Nb2Pd3Pt3 (Pmmn), 2 + 2 superlattice; DFT (r2SCAN); formation energy from the elements: -0.59 eV/atom
B2 PtAl; DFT (LDA) (remark: doubtful: it includes the strain energy of another functional's geometry); formation energy from the elements: -0.97 eV/atom; vs experimental value: PtAl (P213): formation enthalpy -199.9 kJ/mol, or -1.036 eV/atom (quoted from the de Boer and Pretorius compilations)
Sc2C3N6 (C2/m); optB88-vdW (remark: doubtful: it includes the strain energy of another functional's geometry); formation energy from the elements: -0.85 eV/atom
TiTaRuNi3 (R3m); hybrid DFT (HSE06); formation energy from the elements: -0.20 eV/atom
HfCu (P4/nmm); hybrid DFT (HSE06); formation energy from the elements: -0.14 eV/atom
ZnSiSbAs (Pc), superlattice period 2 + 2; DFT (PBEsol); formation energy from the elements: -0.03 eV/atom
alpha-PtO2 (P-3m1); RPA@r2SCAN; formation energy from the elements: -0.49 eV/atom; vs experimental value: PtO2 (phase not stated): formation enthalpy -0.464 eV/atom (298 K)
Ba2Mg4CoPt (Amm2), superlattice period 1 + 1; optB86b-vdW (remark: doubtful: it includes the strain energy of another functional's geometry); formation energy from the elements: -0.24 eV/atom
In3GaSe2S2 (Pm); DFT (r2SCAN) (remark: doubtful: it includes the strain energy of another functional's geometry); formation energy from the elements: -0.65 eV/atom
Sr2La2CoRh (Amm2), 1 + 1 superlattice; BEEF-vdW; formation energy from the elements: -0.24 eV/atom
Hf2OsAl3 (P63/mmc); MS0; formation energy from the elements: -0.57 eV/atom
CrMoO4 (R3m), superlattice period 1 + 1; r2SCAN+rVV10; formation energy from the elements: -1.89 eV/atom